Calculated properties

With r2SCAN, we obtain for Al4AsN2P [R3m] (remark: without LO-TO splitting) a maximum zone-center phonon frequency (no LO-TO splitting) of 730 cm^-1.

Calculations on SnCSi [Imm2] (-1.2% biaxial strain in the (001) plane) with PBEsol (remark: without LO-TO splitting) yield a maximum zone-center phonon frequency (no LO-TO splitting) of 614 cm^-1.

Calculations on CoPt2NiSi2 [R3m] (+1.5% biaxial strain in the (0001) plane, other dimensions held) with PBEsol (remark: without LO-TO splitting) yield a maximum zone-center phonon frequency (no LO-TO splitting) of 366 cm^-1.

Calculations on B1 InP with PET-OMAD-S (machine-learned potential) (remark: without LO-TO splitting) yield a maximum zone-center phonon frequency (no LO-TO splitting) of 172 cm^-1. Experimentally, InP (zinc blende, F-43m) has a highest zone-centre phonon of 302 cm⁻¹ (confocal micro-Raman).

Calculations on GaMg7 [Fm-3m] with PBEsol (remark: without LO-TO splitting) yield a maximum zone-center phonon frequency (no LO-TO splitting) of 276 cm^-1.

With PBEsol, we obtain for CaTiTeO6 [P312] (remark: without LO-TO splitting) a maximum zone-center phonon frequency (no LO-TO splitting) of 667 cm^-1.

Calculations on KO2RbTl2 [Cm] ((010) plane strained biaxially by -2.4%) with PBEsol (remark: without LO-TO splitting) yield a maximum zone-center phonon frequency (no LO-TO splitting) of 365 cm^-1.

With HSE06, we obtain for RbNa2Sc3S6 [Cm] (remark: without LO-TO splitting) a maximum zone-center phonon frequency (no LO-TO splitting) of 354 cm^-1.

With PBEsol, we obtain for Hf2OSi [P63/mmc] (remark: without LO-TO splitting) a maximum zone-center phonon frequency (no LO-TO splitting) of 463 cm^-1.

Calculations on Al3Cu2Ti3 [P3m1] with PET-OMat-S (machine-learned potential) (remark: without LO-TO splitting) yield a maximum zone-center phonon frequency (no LO-TO splitting) of 331 cm^-1.

With r2SCAN+D3(BJ), we obtain for brownmillerite-type Al2Ca2O5 (remark: without LO-TO splitting) a maximum zone-center phonon frequency (no LO-TO splitting) of 835 cm^-1.

Calculations on Li2GaBS4 [I-4] with r2SCAN (remark: without LO-TO splitting) yield a maximum zone-center phonon frequency (no LO-TO splitting) of 625 cm^-1.

Calculations on InKS [P21/m] with LDA (remark: doubtful: it relaxed to a cell whose proportions differ from the given one's by over 8%; without LO-TO splitting) yield a maximum zone-center phonon frequency (no LO-TO splitting) of 244 cm^-1.

With PBEsol, we obtain for Ga2Al2N3As [P3m1] (+1% biaxial strain in the (0001) plane) (remark: without LO-TO splitting) a maximum zone-center phonon frequency (no LO-TO splitting) of 673 cm^-1.

Calculations on Zn2SiO4 [Fd-3m] with PBEsol+U+SOC (remark: without LO-TO splitting) yield a maximum zone-center phonon frequency (no LO-TO splitting) of 807 cm^-1.

With PBEsol, we obtain for AgO2RbZn [I4mm] (remark: without LO-TO splitting) a maximum zone-center phonon frequency (no LO-TO splitting) of 782 cm^-1.

With SevenNet-0 (machine-learned potential), we obtain for NdNiSi3 [I4mm] (remark: without LO-TO splitting) a maximum zone-center phonon frequency (no LO-TO splitting) of 377 cm^-1.

Calculations on perovskite BiInO3 [Pna21] ((010) plane strained biaxially by +1.5%) with PBEsol (remark: without LO-TO splitting) yield a maximum zone-center phonon frequency (no LO-TO splitting) of 560 cm^-1.

With PBEsol, we obtain for Na2SnZrTe4 [P2/m] (remark: without LO-TO splitting) a maximum zone-center phonon frequency (no LO-TO splitting) of 190 cm^-1.

Calculations on B19 PdTi [Pmma] ((100) plane strained biaxially by +2.4%) with HSE06 (remark: without LO-TO splitting) yield a maximum zone-center phonon frequency (no LO-TO splitting) of 223 cm^-1.

Calculations on CuMgNiZn [F-43m] (external pressure of 2.5 GPa) with PET-OMat-S (machine-learned potential) (remark: without LO-TO splitting) yield a maximum zone-center phonon frequency (no LO-TO splitting) of 311 cm^-1.

Calculations on Cu2K2SeTe [P-6m2] with PET-MAD-S 1.6 (machine-learned potential) (remark: without LO-TO splitting) yield a maximum zone-center phonon frequency (no LO-TO splitting) of 214 cm^-1.

With PBEsol, we obtain for Mg2Zn3Se3Te2 [R3m] (remark: without LO-TO splitting) a maximum zone-center phonon frequency (no LO-TO splitting) of 315 cm^-1.

With rVV10, we obtain for Br2HY [P63/mmc] ((0001) plane strained biaxially by +2.4%) (remark: without LO-TO splitting) a maximum zone-center phonon frequency (no LO-TO splitting) of 985 cm^-1.

Calculations on Mo2Ta3 [I4/mmm] with r2SCAN (remark: without LO-TO splitting) yield a maximum zone-center phonon frequency (no LO-TO splitting) of 233 cm^-1.

Calculations on Ga2PtRh3 [P2/m] with SevenNet-l3i5 (machine-learned potential) (remark: without LO-TO splitting) yield a maximum zone-center phonon frequency (no LO-TO splitting) of 230 cm^-1.

Calculations on AsB6P2Sb3 [P3m1] ((10-10) plane strained biaxially by -0.8%) with r2SCAN (remark: without LO-TO splitting) yield a maximum zone-center phonon frequency (no LO-TO splitting) of 767 cm^-1.

Calculations on FLaTe [P-6m2] with PET-OMAD-S (machine-learned potential) (remark: without LO-TO splitting) yield a maximum zone-center phonon frequency (no LO-TO splitting) of 263 cm^-1.

With rVV10, we obtain for Cl3Ga [P-1] (external pressure of 1.5 GPa) (remark: without LO-TO splitting) a maximum zone-center phonon frequency (no LO-TO splitting) of 424 cm^-1.

Calculations on B3PAsSb [P3m1] with r2SCAN (remark: without LO-TO splitting) yield a maximum zone-center phonon frequency (no LO-TO splitting) of 780 cm^-1.

With MACE-MPA-0 (machine-learned potential), we obtain for Sr2LaFeO6 [Fm-3m] (remark: not the ground state; without LO-TO splitting) a maximum zone-center phonon frequency (no LO-TO splitting) of 606 cm^-1.

Calculations on PRbZn [P-6m2] with PET-OMat-S (machine-learned potential) (remark: without LO-TO splitting) yield a maximum zone-center phonon frequency (no LO-TO splitting) of 298 cm^-1.